formula; symmetry; system; experiment; method; remark; maximum zone-center phonon frequency (no LO-TO splitting) [1/cm]
InGa₃N₃As; P3m1, #156; -; -; PBEsol; without LO-TO splitting; 687
SrGa2Te4; Cccm; -; -; HSE06; without LO-TO splitting; 241
AlCuRu; P4/nmm, #129; -; -; r2SCAN; without LO-TO splitting; 332
GeCd₂Zn₃O₆; R3, #146; -; -; PET-OMat-S (machine-learned potential); without LO-TO splitting; 549
ZnIrHfMg; F-43m, #216; -; -; HSE06; without LO-TO splitting; 281
AlYN₂; P3m1, #156; (10-10)-plane biaxial strain: -1.5%; -; PBEsol; without LO-TO splitting; 715
HgCdZn₂S₃Se; Amm2, #38; (100)-plane biaxial strain: +2.25%; -; PET-OMat-S (machine-learned potential); without LO-TO splitting; 269
YAcNa₂S₄; P2/m, #10; under 1.5 GPa; -; r2SCAN; without LO-TO splitting; 283
AlInO₃; R-3, #148; -; -; r2SCAN; without LO-TO splitting; 694
RhRu₂LaB₂; Cmmm, #65; -; -; PBEsol; without LO-TO splitting; 602
GaInSbN; P4/nmm, #129; -; -; r2SCAN; without LO-TO splitting; 547
Pt₃IrSi₈; Pm-3m, #221; -; -; HSE06; without LO-TO splitting; 434
Sn₂AuSb; R-3m, #166; (0001)-plane biaxial strain: +2%; -; HSE06; without LO-TO splitting; 123
Nb2NiAl8; P4/mmm; -; -; HSE06; without LO-TO splitting; 375
InSc₆N₇; R-3, #148; -; -; r2SCAN; without LO-TO splitting; 593
GaAl3N2As2; P3m1; -; -; HSE06; without LO-TO splitting; 700
Ir₂TaHf; Pm, #6; -; -; PBEsol; without LO-TO splitting; 183
half-Heusler RuZrTe; -; +2.4% [111] uniaxial strain, lateral dimensions fixed; -; PBEsol; without LO-TO splitting; 206
ZnAlBTe4; I-4; -; -; PBEsol; without LO-TO splitting; 524
Ag2ZnSiSSe3; Cm; -2.4% biaxial strain in the (100) plane; -; PBEsol; without LO-TO splitting; 474
LiSb3O4I2; Amm2; -; -; PBEsol; without LO-TO splitting; 505
GaCl2I; C2/m; at 6 GPa; -; r²SCAN+D3(BJ); without LO-TO splitting; 434
AlIn₃As₄; R3m, #160; -; -; r2SCAN; without LO-TO splitting; 358
PdLaGe₂Si; I4mm, #107; (100)-plane biaxial strain: +1%; -; HSE06; without LO-TO splitting; 329
CdRbSbBr₃Cl₃; P1, #1; +0.8% uniaxial deformation along [100]; -; PBEsol; without LO-TO splitting; 225
Sn₂Ni₃Cu₃; Fmmm, #69; (100)-plane biaxial strain: -1.5%; -; PET-OMat-S (machine-learned potential); without LO-TO splitting; 244
zirconium orthosilicate; P6₃mc, #186; -; ZrSiO4 (zircon, tetragonal, I41/amd): highest zone-centre phonon 1008 cm⁻¹ (Raman spectroscopy); PBEsol; without LO-TO splitting; 1102
HgSnS₂; R-3m, #166; -; -; N12; without LO-TO splitting; 350
AgYSrSe₃; Cmcm, #63; -; -; r2SCAN; without LO-TO splitting; 191
Al₂Co₂Si; P-3m1, #164; -2% uniaxial deformation along [0001]; -; HSE06; without LO-TO splitting; 416
GaAl4P2As3; I-4m2; -; -; PBEsol; without LO-TO splitting; 429
Cu₂TiSi; P4/mmm, #123; -; -; SevenNet-l3i5 (machine-learned potential); without LO-TO splitting; 325